Calculated properties

Compound & Space group & Case & Functional & Remark & Result & lab value \\
\hline
GeO$_{8}$PbSi$_{2}$ & Immm & - & r²SCAN & - & ΔE$_{f}$ -1.95 eV per atom & - \\
Ga4As2BiP & I-4 & - & DFT-LDA & - & mixing enthalpy with respect to I$\bar{4}$2d Ga$_{2}$AsBi and I$\bar{4}$2d Ga$_{2}$AsP 30.34 meV atom⁻¹; highest Gamma-point phonon wavenumber of the calculated cell 336.1 cm⁻¹ & - \\
Bi$_{2}$Se$_{3}$ & P2$_{1}$/m & - & DFT-LDA & - & volume per atom 29.3 Å3/atom & Bi2Se3 (R-3m): volume 28.38 Å³/atom (diffraction) \\
RhZnZr$_{2}$ & Fm$\bar{3}$m & - & LAK & doubtful: it includes the strain energy of another functional's geometry & ΔE$_{f}$ -0.44 eV per atom & - \\
Cl$_{6}$CsNaW & P312 & - & GGA-PBEsol & - & volume per atom 33.2 Å3/atom & - \\
anti-rutile NTi$_{2}$ & - & +0.75% strain applied along the [110] axis & PET-OMat-S (machine-learned potential) & without LO-TO splitting & maximum zone-center phonon frequency (no LO-TO splitting) 617 cm⁻¹ & - \\
Cd$_{2}$O$_{6}$PY & R$\bar{3}$ & - & SevenNet-0 (machine-learned potential) & - & compression modulus 162 GPa & - \\
MnTiF6 & R-3 & - & PET-OMat-S (machine-learned potential) & - & frequency of the lowest Γ-point optical mode (negative values denote imaginary frequencies) 42.33 cm⁻¹ & - \\
TaNbVN3 & P-6 & - & GGA-PBEsol & - & ab-plane ρ × λ 25.08 10⁻¹⁶ Ω m²; ρλ product along [001] 28.90 10⁻¹⁶ Ω m²; ν$_{H}$ 0.259; longitudinal sound speed in the polycrystalline material 7.444 km/s; polycrystalline shear wave velocity 4.244 km/s; Debye characteristic temperature from elastic data 641.9 K & - \\
B$_{2}$InNSb$_{2}$ & Cm & - & HSE & - & ΔE$_{f}$ 0.24 eV per atom & - \\
PtAg3 & Pm-3m & +1% biaxial strain in the (111) plane & r²SCAN & - & frequency of the lowest Γ-point optical mode (negative values denote imaginary frequencies) 106.5 cm⁻¹ & - \\
AgBr$_{2}$Rb & P4/nmm & with the lattice vectors of CsAgBr$_{2}$ & DD-r2SCANH & - & computed lowest direct bandgap 5.012 eV & - \\